Computed values

## ordered Sc0.2Al0.8N (Immm)
MGGAC results
reflectance at 589 nm: 16.06 %
refractive index at 589 nm: 2.337
extinction coefficient at 589 nm: 0.000
refractive index at 193 nm: 2.606
extinction coefficient at 193 nm: 0.675
experiment: Sc0.2Al0.8N (wurtzite, P63mc): refractive index 2.124 (film, at 1550 nm, in the basal plane, prism coupling)

## Al8 Ir1 Ni2 Pt1 W4 (Fmm2)
LAK results
reflectance at 589 nm: 55.11 %
refractive index at 589 nm: 3.016
refractive index at 193 nm: 2.000
extinction coefficient at 193 nm: 2.108

## ZrRuSi (P-62m), +3.6% shear strain between [1-100] and [0001]
DFT (r2SCAN) results
reflectance at 589 nm: 53.97 %
refractive index at 589 nm: 4.265
extinction coefficient at 589 nm: 3.056
refractive index at 193 nm: 1.770
extinction coefficient at 193 nm: 1.807

## ordered SrPdGe0.5Si0.5 (P4mm)
DFT (r2SCAN) results
reflectance at 589 nm: 53.99 %
refractive index at 589 nm: 2.073
extinction coefficient at 589 nm: 2.929
refractive index at 193 nm: 1.448
extinction coefficient at 193 nm: 1.435

## Al1 La2 Li3 Sn4 (P-4m2)
DFT-PBEsol results
reflectance at 589 nm: 52.39 %
refractive index at 589 nm: 3.951
extinction coefficient at 589 nm: 2.947
refractive index at 193 nm: 0.725
extinction coefficient at 193 nm: 2.083

## YbI2 (ytterbium(II) iodide) (Pnnm), under +3.6% shear between [001] and [100]
HSE06+BSE results
reflectance at 589 nm: 14.25 %
refractive index at 589 nm: 2.212

## Ca1 O6 Pb2 Ti1 (F-43m)
HSE06+BSE results
reflectance at 589 nm: 18.72 %
refractive index at 589 nm: 2.525

## Cr4 Mo3 (C2/m), (001) plane strained biaxially by +2.25%
DFT (r2SCAN) results
reflectance at 589 nm: 63.94 %
refractive index at 589 nm: 4.151
refractive index at 193 nm: 0.794

## SnGeS3 (P-31m)
rev-vdW-DF2 results
reflectance at 589 nm: 34.38 %
refractive index at 589 nm: 3.381
extinction coefficient at 589 nm: 1.190
refractive index at 193 nm: 1.712
extinction coefficient at 193 nm: 2.205

## Ge1 In5 S4 (I4/m), using the Sc5GeS4 cell parameters
DFT (r2SCAN) results
reflectance at 589 nm: 31.42 %
refractive index at 589 nm: 1.710
extinction coefficient at 589 nm: 1.621
refractive index at 193 nm: 1.433
extinction coefficient at 193 nm: 2.394

## ordered In0.25Al0.75Sb0.625As0.375 (P3m1), (0001) plane strained biaxially by -0.5%
DFT-PBEsol results
reflectance at 589 nm: 40.15 %
refractive index at 589 nm: 4.405
extinction coefficient at 589 nm: 0.473
refractive index at 193 nm: 0.913
extinction coefficient at 193 nm: 2.305

## Ca1 In6 Pd1 (P4/mmm)
DFT (r2SCAN) results
reflectance at 589 nm: 65.65 %
refractive index at 589 nm: 3.640
extinction coefficient at 589 nm: 4.567
refractive index at 193 nm: 0.578
extinction coefficient at 193 nm: 1.879

## Si4 Ta1 Zr5 (P4/m)
DFT-PBEsol results
reflectance at 589 nm: 50.22 %
refractive index at 589 nm: 3.275
extinction coefficient at 589 nm: 2.835
refractive index at 193 nm: 2.109
extinction coefficient at 193 nm: 2.510

## Ir2Al3 (I4/mmm), on the lattice of Co2Al3
DFT-PBEsol results
reflectance at 589 nm: 39.03 %
refractive index at 589 nm: 3.660
extinction coefficient at 589 nm: 1.516
refractive index at 193 nm: 2.562
extinction coefficient at 193 nm: 2.027

## Ca3Ga2O6 (I4/mmm), +1% uniaxial strain along [100]
GW (G0W0 from PBE) results
reflectance at 589 nm: 9.438 %
refractive index at 589 nm: 1.887
extinction coefficient at 589 nm: 0.000
refractive index at 193 nm: 2.183
extinction coefficient at 193 nm: 0.236

## Bi2SbS2 (C2/m), on the lattice of Bi2AsS2
DFT-PBEsol results
reflectance at 589 nm: 55.76 %
refractive index at 589 nm: 5.245
extinction coefficient at 589 nm: 2.902
refractive index at 193 nm: 0.856
extinction coefficient at 193 nm: 2.050

## ordered Ge0.5Sn0.5STe (P-3m1)
rev-vdW-DF2 results
reflectance at 589 nm: 49.51 %
refractive index at 589 nm: 2.433
extinction coefficient at 589 nm: 2.737
refractive index at 193 nm: 1.098
extinction coefficient at 193 nm: 2.168

## ordered HfV3Si0.5Ge1.5 (C2)
DFT-PBEsol results
reflectance at 589 nm: 55.94 %
refractive index at 589 nm: 3.202
refractive index at 193 nm: 1.957
extinction coefficient at 193 nm: 2.444

## Sc2C (discandium carbide) (P-3m1)
LAK results
reflectance at 589 nm: 31.39 %
refractive index at 589 nm: 2.854
extinction coefficient at 589 nm: 1.336
refractive index at 193 nm: 1.983
extinction coefficient at 193 nm: 1.763

## Ge1 Mg4 O5 (I4/mmm), at 20 GPa
DFT-PBEsol results
reflectance at 589 nm: 13.76 %
refractive index at 193 nm: 2.355
extinction coefficient at 193 nm: 0.529

## In1 Mn1 Pt6 (P4/mmm), under +5.4% shear between [110] and [001]
SCAN results
reflectance at 589 nm: 60.22 %
refractive index at 589 nm: 3.599
extinction coefficient at 589 nm: 3.877
refractive index at 193 nm: 1.702
extinction coefficient at 193 nm: 1.628

## CaRhPtSi2 (I-4m2)
DFT-PBEsol results
reflectance at 589 nm: 53.08 %
refractive index at 589 nm: 2.197
extinction coefficient at 589 nm: 2.917
refractive index at 193 nm: 1.756
extinction coefficient at 193 nm: 1.704

## Hf1 Sn2 (Cmcm), under +3% shear between [001] and [010]
DFT (r2SCAN) results
reflectance at 589 nm: 55.74 %
refractive index at 589 nm: 3.954
extinction coefficient at 589 nm: 3.345
refractive index at 193 nm: 1.046
extinction coefficient at 193 nm: 2.802

## Al3 Co3 Ni2 Ti2 (P4mm), at 4 GPa
DFT (r2SCAN) results
remark: doubtful: the cells may be in different spin or electronic states, so their differences needn't come from the stated change
reflectance at 589 nm: 43.71 %
refractive index at 589 nm: 3.190
extinction coefficient at 589 nm: 2.261
refractive index at 193 nm: 1.695
extinction coefficient at 193 nm: 2.184